Calculated properties

compound, symmetry, system, method, remark, result, expt.
CaIrO3-type MgSiO3, -, "Ge substituting for Si (Ge_Si), site fraction 1/6", hybrid DFT (HSE06), -, calculated widest gap near the Fermi level 6.449 eV; calculated gap between filled and empty levels 6.449 eV, "undoped MgSiO3 (enstatite, Pbca): band gap 8.8 eV (300 K, normal-incidence specular reflectance)"
La4LuScO9, Cm, -, DFT (r2SCAN), -, calculated widest gap near the Fermi level 4.092 eV; calculated gap between filled and empty levels 4.092 eV, -
Cd4Zn2Se5Te, "Cm, no. 8", -, hybrid DFT (HSE06), -, calculated widest gap near the Fermi level 1.562 eV; calculated gap between filled and empty levels 1.562 eV, -
CuAl3As2Se2, "P-4m2, no. 115", -, evGW0@r²SCAN, -, calculated widest gap near the Fermi level 1.605 eV; calculated gap between filled and empty levels 1.605 eV, -
Ga5BAs6, "P1, no. 1", "S substituting for As (S_As) (site 5 of 6), site fraction 1/24", hybrid DFT (HSE06), -, calculated widest gap near the Fermi level 0.927 eV; calculated gap between filled and empty levels 0.000 eV, -
zinc blende ZnSe, "F-43m, no. 216", "Ir substituting for Zn (Ir_Zn), site fraction 1/16", hybrid DFT (HSE06), -, calculated widest gap near the Fermi level 1.697 eV; calculated gap between filled and empty levels 1.697 eV; net spin moment of the cell 3 μB; largest spin moment on one atom 1.834 μB, "undoped ZnSe (zincblende, F-43m): band gap 2.67 eV"
LaZn3N3, P63/mmc, -, DD-RSH-CAM, -, calculated widest gap near the Fermi level 1.962 eV; calculated gap between filled and empty levels 1.962 eV, -
wurtzite ZnO, "P6_3mc, no. 186", -, vdW-DF-cx, -, calculated widest gap near the Fermi level 0.773 eV; calculated gap between filled and empty levels 0.773 eV, band gap 3.2 eV (wurtzite)
SiC2N4, "Pn-3m, no. 224", "Be substituting for C (Be_C), site fraction 1/16", hybrid DFT (HSE06), -, calculated widest gap near the Fermi level 3.986 eV; calculated gap between filled and empty levels 1.200 eV; net spin moment of the cell 2 μB; largest spin moment on one atom 0.586 μB, -
Mg2Pb3S5, C2/m, "neutral Pb vacancy (site 2 of 2), 40-atom cell", DFT-PBEsol, -, calculated widest gap near the Fermi level 0.319 eV; calculated gap between filled and empty levels 0.000 eV, -
MgMn2SnO6, "R3, no. 146", "neutral vacancy on the Mn sublattice (V_Mn) (site 1 of 2), 40-atom simulation cell", hybrid DFT (HSE06), doubtful, calculated widest gap near the Fermi level 0.440 eV, -
Ga4P3Sb, "Amm2, no. 38", "Bi substituting for Sb (Bi_Sb), site fraction 1/4", DFT (r2SCAN), -, calculated widest gap near the Fermi level 0.271 eV; calculated gap between filled and empty levels 0.271 eV, -
YHBrI, "P6_3mc, no. 186", "Cl substituting for Br (Cl_Br), site fraction 1/8", HSEsol, -, calculated widest gap near the Fermi level 3.958 eV; calculated gap between filled and empty levels 3.958 eV, -
ZnIn2SSe3, P1, "neutral S vacancy, 35-atom cell", hybrid DFT (HSE06), -, calculated widest gap near the Fermi level 2.230 eV; calculated gap between filled and empty levels 2.230 eV, -
CaTiP2O8, "C2/m, no. 12", -, hybrid DFT (HSE06), -, calculated widest gap near the Fermi level 4.159 eV; calculated gap between filled and empty levels 4.159 eV, -
TeBr4, "C2/c, no. 15", -, DD-r²SCANH, -, calculated widest gap near the Fermi level 3.632 eV; calculated gap between filled and empty levels 3.632 eV, -
PoI4, "C2/c, no. 15", "Ti substituting for Po (Ti_Po), site fraction 1/8", HSE06+D3(BJ), -, calculated widest gap near the Fermi level 2.262 eV; calculated gap between filled and empty levels 2.262 eV, -
ScNi2AsO6, "R3, no. 146", "neutral vacancy on the Ni sublattice (V_Ni) (site 1 of 2), 40-atom simulation cell", DFT (r2SCAN), -, calculated widest gap near the Fermi level 1.888 eV; calculated gap between filled and empty levels 0.000 eV, -
FeB2O4, C2/c, "Al substituting for Fe, 1 in 4", r²SCAN0, not the ground state, calculated widest gap near the Fermi level 3.243 eV; calculated gap between filled and empty levels 3.243 eV; net spin moment of the cell 11 μB; largest spin moment on one atom 3.429 μB, -
Cd4HgTe5, "I-4m2, no. 119", -, DD-PBE0+SOC, -, calculated widest gap near the Fermi level 0.656 eV; calculated gap between filled and empty levels 0.656 eV, "Cd4HgTe5 (alloy, F-43m): band gap 1.05 eV (300 K, optical transmission)"
CaGa4O7, "C2/c, no. 15", "Re substituting for Ga (Re_Ga) (site 2 of 2), site fraction 1/8", hybrid DFT (HSE06), -, calculated widest gap near the Fermi level 2.336 eV; calculated gap between filled and empty levels 1.660 eV; net spin moment of the cell 2 μB, -
CdZn4Se2Te3, Cm, "neutral Se vacancy (next to 2 Cd and 2 Zn), 30-atom cell", hybrid DFT (HSE06), -, calculated widest gap near the Fermi level 1.897 eV; calculated gap between filled and empty levels 1.897 eV, -
CsAgAu2Se2, "C2/m, no. 12", "neutral Au-on-Ag antisite (Au_Ag), 36-atom simulation cell", hybrid DFT (HSE06), -, calculated widest gap near the Fermi level 2.341 eV; calculated gap between filled and empty levels 2.341 eV, -
BaV2P4O14, "P-1, no. 2", "Ti substituting for vanadium (Ti_V), site fraction 1/4", HSE12s, doubtful, calculated widest gap near the Fermi level 2.505 eV, -